First-principles data

r²SCAN+rVV10 gives CuSe₂Br₆ (P1̄) a site magnetic moment (max.) of 0.36 μ_B, a saturation magnetic polarisation Js of 0.00 T and a ferromagnetic stabilization energy relative to the lowest competing magnetic order of -18 meV per magnetic atom.
GGA-PBE predicts that TmRhSn (P-62m) has an atomic volume of 20.7 Å^3/atom. Experimentally, TmRhSn (P-62m) has a volume of 20.17 Å³/atom (diffraction).
r²SCAN predicts that SrCrO2 (Amm2) has an atomic volume of 14.2 Å^3/atom.
HSE gives BaUIr₂ (R3̄m) a site magnetic moment (max.) of 1.50 μ_B, a saturation magnetic polarisation Js of 0.20 T and a ferromagnetic stabilization energy relative to the lowest competing magnetic order of 37 meV per magnetic atom.